Simulation summary

When tetragonal Mn4CoPd2Ni in #139 is calculated with DFT-PBEsol, the average DOS within approximately ±0.4 eV of the Fermi level is 0.580 states/eV per atom, the spin polarisation near the Fermi level is -3.87 %, the Voigt–Reuss–Hill shear modulus is 65.46 GPa, the Hill-averaged Young's modulus is 174.0 GPa, the C11 is 211.0 GPa and the C12 is 147.9 GPa.

We ran HISS on As substituting for Sn in Ba2SnBiO6 in Fm-3m (1 in 4) and found that its average DOS within approximately ±0.4 eV of the Fermi level is 0.062 states/eV per atom.

When a neutral Mo-on-W antisite in WMo3N2 in P-4m2 (24-atom cell) is calculated with DFT-PBEsol (remark: doubtful: the cell isn't fully relaxed), the average DOS within approximately ±0.4 eV of the Fermi level is 0.597 states/eV per atom.

We ran hybrid DFT (HSE06) on Ag substituting for Hg in YHg3 in P63/mmc (1 in 18) and found that its average DOS within approximately ±0.4 eV of the Fermi level is 0.444 states/eV per atom.

When the Mg_Ta defect in rock-salt TaC in #225 (on 1 of 16 sublattice sites) is calculated with DFT-PBEsol (remark: doubtful), the average DOS within approximately ±0.4 eV of the Fermi level is 0.322 states/eV per atom.

When monoclinic La2Ir2Ni in #12 is calculated with r2SCAN+rVV10, the average DOS within approximately ±0.4 eV of the Fermi level is 0.590 states/eV per atom.

When hcp Ni is calculated with DFT (LDA), the average DOS within approximately ±0.4 eV of the Fermi level is 1.698 states/eV per atom, the spin polarisation near the Fermi level is -64.89 % and the maximum site-projected spin moment is 0.632 μ_B. Experimentally, Ni (Fm-3m) has an ordered moment of 0.6 μB (for Ni, reduced to saturation at 0 K).

We ran TM on the Ru_Al defect in tetragonal Al in #139 (Ru doping level: 6.25%) and found that its average DOS within approximately ±0.4 eV of the Fermi level is 0.443 states/eV per atom.

When MnAg2Au6Cu2 in C2/m is calculated with hybrid DFT (HSE06), the average DOS within approximately ±0.4 eV of the Fermi level is 0.233 states/eV per atom, the spin polarisation near the Fermi level is -3.82 % and the maximum site-projected spin moment is 4.497 μ_B.

When Se substituting for N in Zr6NO in R-3 (1 in 4) is calculated with DFT (r2SCAN), the average DOS within approximately ±0.4 eV of the Fermi level is 0.589 states/eV per atom.

When Mn substituting for Mo in TiMoAl4 in I-4m2 (1 in 4) is calculated with DFT (r2SCAN), the average DOS within approximately ±0.4 eV of the Fermi level is 0.525 states/eV per atom, the spin polarisation near the Fermi level is -2.81 %, the total spin magnetic moment of the cell is 3.225 μ_B and the maximum site-projected spin moment is 3.359 μ_B.

We ran DFT-PBEsol on a neutral Cu-on-Mo antisite (next to 12 Al) in WMo3Cu2Al10 in Cmmm (32-atom cell) and found that its average DOS within approximately ±0.4 eV of the Fermi level is 0.237 states/eV per atom.